We ran DFT (PBEsol) on monoclinic MnNi₃F₈ (manganese nickel fluoride) (P2/m) ((001) plane strained biaxially by -2.4%, remaining dimensions unchanged) and found that its net magnetic moment is 0.25 μB per atom.
We ran SevenNet-0+D3(BJ) (machine-learned potential) on trigonal YScAl₂O₆ (yttrium scandium aluminum oxide) (P3̄m1) and found that its elastic constant C44 is 129.4 GPa.
When rhombohedral Ag₂BrI (R3m) is calculated with r2SCAN+rVV10 (remark: doubtful: it includes the strain energy of another functional's geometry), the formation energy is -0.47 eV per atom.
When WMoGe2Si2 (P4mm) is calculated with PET-MAD-S 1.6 (machine-learned potential), the bulk modulus is 183 GPa.
When NbWAl10 (P312) is calculated with DFT (PBE), the formation energy is -0.19 eV per atom.
We ran PBE+D3(BJ) on tetragonal Pb₂Cs₂Cl₃Br₃ (P4̄m2) and found that its mean electron effective mass is 0.23 electron masses.
We ran DFT (PBE) on rhombohedral InGaZnO₄ (indium gallium zinc oxide) (R3m) (ε_biax = -1% in the (0001) plane) and found that its hole mass (harmonic mean over directions) is 1.105 m_e.
We ran DFT (PBEsol) on cubic La₂TiCoO₆ (lanthanum titanium cobalt oxide) (Fm3̄m) and found that its density of states within about 0.2 eV of the Fermi level is 0.223 states/eV per atom, its spin polarisation near the Fermi level is 98.13 % and its largest spin moment on one atom is 0.880 μB. Measurements on La2TiCoO6 (P21/c) find an ordered moment of 2.88 μB (for Co, 1.5 K, neutron powder diffraction).
When KRe2S6 (Fd-3m) is calculated with MACE-MPA-0 (machine-learned potential), the formation energy is -0.26 eV per atom.
We ran DFT (PBE) on LaYS3 (P3m1) and found that its formation energy is -2.06 eV per atom.
When LaGdO2S (P3m1) (-1.5% uniaxial strain along [11-20]) is calculated with DFT (PBE), the mean transverse strain is 0.473 %.
We ran MACE-MPA-0 (machine-learned potential) on tetragonal Ba₂ZrPbO₆ (barium zirconium lead oxide) (P4/mmm) and found that its volume is 15.9 Å³ per atom.